In experiments on BNbO4 (I41/amd), the volume is 8.81 Å³/atom (diffraction). r2SCAN meta-GGA predicts that schiavinatoite (BNbO4) has a mean atomic volume of 8.9 A^3/atom.

rev-vdW-DF2 gives O6 Pb1 Sn5 (P4mm, #99) ((001) plane strained biaxially by +1.5%) a mean atomic volume of 18.7 A^3/atom.

PET-OMAD-S (machine-learned potential) gives Ba2Bi (I4/mmm) (+2% biaxial strain in the (001) plane) a mean atomic volume of 44.5 A^3/atom.

SevenNet-l3i5 (machine-learned potential) predicts that Hf1 O6 Si2 (C222, #21) has a mean atomic volume of 17.2 A^3/atom.

r2SCAN+D3(BJ)-ATM predicts that Mo1 S2 Se2 W1 (P-6m2, #187) ((0001) plane strained biaxially by +1%) has a mean atomic volume of 19.7 A^3/atom.

In the lab, CuInO2 (R-3m) at ambient pressure shows a volume of 13.60 Å³/atom (diffraction). DFT (PBE) gives CuInO2 (P4mm) (at 3 GPa) a mean atomic volume of 12.3 A^3/atom.

In the lab, unstrained Ba1 Mn1 Sb2 (I4/mmm) shows a volume of 31.22 Å³/atom (diffraction). SevenNet-0 (machine-learned potential) predicts that Ba1 Mn1 Sb2 (I4/mmm, #139) (+1.5% [110] uniaxial strain) has a mean atomic volume of 31.2 A^3/atom.

When YSe (Fm-3m) is measured, the volume is 23.19 Å³/atom (diffraction). r2SCAN meta-GGA gives rock-salt YSe (Fm-3m) a mean atomic volume of 23.9 A^3/atom.

DFT (PBEsol) predicts that Fe2 Mn1 Pd1 (P3m1, #156) ((0001) plane strained biaxially by +1%) (remark: not the ground state; doubtful) has a mean atomic volume of 11.7 A^3/atom.

In experiments on In1 Sb1 (F-43m), the volume is 34.12 Å³/atom (diffraction). DFT (PBE) gives In1 Sb1 a mean atomic volume of 36.5 A^3/atom.

r2SCAN+D4 predicts that Cd3 S1 Se1 Te1 (Imm2, #44) ((001) plane strained biaxially by +2%) has a mean atomic volume of 29.5 A^3/atom.

As measured, unstrained Te (P3121) has a volume of 34.00 Å³/atom (diffraction). PBEsol+D3(BJ) predicts that trigonal Te (P3121) (+1% biaxial strain in the (0001) plane) has a mean atomic volume of 30.3 A^3/atom.

vdW-DF-C09 predicts that Ag9 Pd5 (P3m1, #156) has a mean atomic volume of 16.0 A^3/atom.

DFT-LDA gives MnCuP (Pnma) a mean atomic volume of 10.9 A^3/atom.

GFN1-xTB (tight binding) predicts that Ge1 N4 Si2 (P21/m, #11) (+1% [010] uniaxial strain) has a mean atomic volume of 11.9 A^3/atom.

r2SCAN+D3(BJ)-ATM gives ordered Sn0.875Si0.125 (P3m1, #156) ((10-10) plane strained biaxially by +1.5%) a mean atomic volume of 33.6 A^3/atom.